Computed values

Crystal; Space group; Case; Theory; Result; measured
CrFePd6; P4/mmm; -; PBEsol; "near-Fermi-level density of states (DOS, window half-width ≈ 0.4 eV) 1.172 states/eV per atom; near-EF spin polarization 21.61 %; maximum spin magnetic moment on a single atom 3.278 Bohr magnetons"; -
Mo2V2S7Se; P3m1; Sc_Mo defect (site 1 of 2), 1 in every 6 substituted; LDA; "near-Fermi-level density of states (DOS, window half-width ≈ 0.4 eV) 0.491 states/eV per atom; near-EF spin polarization -5.20 %; total spin moment per cell 2.05 Bohr magnetons; maximum spin magnetic moment on a single atom 0.835 Bohr magnetons"; -
Mg5RhCu4; P4/mmm; Mg_Cu^{0} defect (14-fold site), 40 atoms/cell; vdW-DF2; near-Fermi-level density of states (DOS, window half-width ≈ 0.4 eV) 0.318 states/eV per atom; -
Ca2RuZn3; R-3m; Eu_Ca defect, 1 in every 8 substituted; PBEsol+SOC; "near-Fermi-level density of states (DOS, window half-width ≈ 0.4 eV) 0.664 states/eV per atom; total spin moment per cell 6.981 Bohr magnetons; maximum spin magnetic moment on a single atom 6.457 Bohr magnetons; magnitude of the largest atomic orbital magnetic moment 0.425 Bohr magnetons"; -
Hf2Pd9Bi; P4/mmm; -; LDA; near-Fermi-level density of states (DOS, window half-width ≈ 0.4 eV) 0.327 states/eV per atom; -
Mg2TiPd9; P4/mmm; Sc_Ti defect, 1 in every 4 substituted; rev-vdW-DF2; near-Fermi-level density of states (DOS, window half-width ≈ 0.4 eV) 0.853 states/eV per atom; -
Mg2ScZn9; C2/m; B_i^{0} defect, 36 atoms/cell; TM; near-Fermi-level density of states (DOS, window half-width ≈ 0.4 eV) 0.335 states/eV per atom; -
Ba3MnSb2O9; P-3m1; -; PBEsol; "near-Fermi-level density of states (DOS, window half-width ≈ 0.4 eV) 0.132 states/eV per atom; near-EF spin polarization 49.12 %; maximum spin magnetic moment on a single atom 3.927 Bohr magnetons"; Ba3MnSb2O9 (C2/c): ordered moment 4.08 μB (for Mn, 2.3 K, powder neutron diffraction)